## Cd2MnTe3 [P3m1], transition: Néel
HSE06 fit to orders results
HSE06 Weiss constant from a fit to ordered spin states: -180 K

## Mn4SiO4(TeO3)Cl2 [P21/m], transition: either
HSE06 fit to orders results
HSE06 Weiss constant from a fit to ordered spin states: -152 K

## La2Co2O3Te2 [I4/mmm], transition: Néel
HSE06 fit to orders results
HSE06 Weiss constant from a fit to ordered spin states: -194 K

## spinel ZnFe2O4, transition: Néel
HSE06 fit to orders results
HSE06 Weiss constant from a fit to ordered spin states: 56 K
observed: Curie-Weiss temperature 100 K (spinel, approximate value, magnetic susceptibility)

## V3O5 [P2/c], transition: Curie
HSE06 fit to orders results
HSE06 Weiss constant from a fit to ordered spin states: 33 K
observed: Curie-Weiss temperature -97 K (magnetic susceptibility)

## Mn2VO3(PO4) [Cm], transition: Curie
HSE06 fit to orders results
HSE06 Weiss constant from a fit to ordered spin states: 31 K

## BaCuB2O5 [C2], transition: Curie
HSE06 fit to orders results
HSE06 Weiss constant from a fit to ordered spin states: 3 K

## MnGa2Se4 [I-4], transition: Néel
HSE06 fit to orders results
HSE06 Weiss constant from a fit to ordered spin states: -24 K
observed: Curie-Weiss temperature -23 K (give or take 2, by magnetic susceptibility, on a powder)

## MgNi4O8 [R-3m], transition: Néel
HSE06 fit to orders results
HSE06 Weiss constant from a fit to ordered spin states: -25 K

## LiCdFeF6 [P-31c], transition: Néel
HSE06 fit to orders results
HSE06 Weiss constant from a fit to ordered spin states: -5 K

## ZnFeRhO4 [Imma], transition: Néel
HSE06 fit to orders results
HSE06 Weiss constant from a fit to ordered spin states: 37 K

## Cr7(PO4)6 [P-1], transition: Néel
HSE06 fit to orders results
HSE06 Weiss constant from a fit to ordered spin states: -95 K

## Ba2VO4 [P21/c], transition: Curie
HSE06 fit to orders results
HSE06 Weiss constant from a fit to ordered spin states: -1 K

## MgVO3 [Cmcm], transition: Curie
HSE06 fit to orders results
HSE06 Weiss constant from a fit to ordered spin states: 8 K

## MnCrF5 [C2/c], transition: Curie
HSE06 fit to orders results
HSE06 Weiss constant from a fit to ordered spin states: 8 K
observed: MnCrF5 (phase not stated): Curie-Weiss temperature -16 K (magnetic susceptibility)